| Compound | Space group | System | Theory | Remark | Result | experiment |
|---|---|---|---|---|---|---|
| CrPd3Co2O6 | C2/m | (010) surface, 12.8 Å film | LDA | doubtful: it includes the strain energy of another functional's geometry | surface formation energy 1.93 J/m2 | - |
| rubidium hexachloroplumbate (Rb₂PbCl₆) | Fm3̄m | neutral interstitial H atom, 36-atom cell | PBEsol | doubtful: the moment doesn't fit the electron count, so bands are partly filled on this k-mesh | computed largest energy gap near the Fermi level 0.371 eV; computed highest occupied to lowest unoccupied eigenvalue gap 0.000 eV | - |
| MgAuGa | P-62m | - | LDA | - | density of electronic states g(E) within roughly 0.4 eV on either side of the Fermi level 0.294 states/eV per atom | - |
| Y₃Sc₂InN₆ | P2/m | substitutional Sr on the Sc site, 1 in 4 | r2SCAN | - | a-axis length 5.896 angstrom; cell parameter along the b axis 3.401 angstrom; cell parameter along the c axis 8.314 angstrom; avg. dopant–NN distance (6 neighbors) 2.543 angstrom; ΔV_atom/V_atom 3.969 % | - |
| HfZrSi2 | - | (001) film, about 12 Å thick (on the ordered crystal's own axes), with Nb for the outermost Zr | r2SCAN | - | computed electronic band gap 0.00 eV | - |
| titanium orthosilicate (TiSiO₄) | Cmmm | substitutional Ta on the Ti site, 1 in 4 | PBEsol | doubtful: it includes the strain energy of another functional's geometry | ΔE_sub 0.77 eV | - |
| InGaAlP3 | P3m1 | (11-20) surface, 4.0 Å film | LDA | - | valence band maximum below the vacuum level 5.88 eV | - |
| ilmenite magnesium metastannate | - | substitutional In on the Sn site, 1 in 8 | r2SCAN+rVV10 | - | net spin magnetization integrated over the cell 1 μB; largest local spin magnetic moment μ_spin 0.106 μB | - |
| GeSi2 | C2/m | neutral Ge vacancy, 36-atom cell, Si-rich | LDA | doubtful: it includes the strain energy of another functional's geometry | defect formation enthalpy ΔHf 3.77 eV | - |
| Fe₂CoNi | P4/mmm | - | PBE | - | a-axis length 2.529 angstrom; cell parameter along the c axis 7.074 angstrom; density ρ 8.418 g/cc; average nearest-neighbor distance 2.512 angstrom; minimum distance between any two atoms 2.508 angstrom | - |
| Al₂PAs | R3m | substitutional Zn on the Al site (next to 3 As and 1 P), 1 in 16 | LDA | doubtful: the moment doesn't fit the electron count, so bands are partly filled on this k-mesh | computed largest energy gap near the Fermi level 1.004 eV; computed highest occupied to lowest unoccupied eigenvalue gap 0.000 eV | - |
| SnGeS₂Se₂ | Pm | - | PBE+D3(BJ) | doubtful: the gap is so narrow that the bands may be inverted | harmonic average of the effective mass of holes over crystal directions 0.549 m_0 | - |
| NbWS₃Se | Cm | two-dimensional structure, 2 layers | r2SCAN+D3(BJ) | - | cleaving energy 0.47 J/m2 | - |
| boron nitride (BN) | P6̄m2 | two-dimensional structure, 5 layers | rev-vdW-DF2 | - | computed lowest direct band-gap energy E_dir 4.439 eV | BN (hexagonal (layered), P63/mmc): smallest direct gap 6.42 eV (film, 300 K, photocurrent excitation spectroscopy) |
| Ti₂CN | R3̄m | - | PW91 | - | density of electronic states g(E) within roughly 0.2 eV on either side of the Fermi level 0.323 states/eV per atom; mean Fermi speed 6.145 10⁵ m/s | - |
| Bi₃SbS₂Te₄ | Cm | two-dimensional structure, 1 layer | PBE0@PBE | - | computed electronic band gap 1.98 eV | - |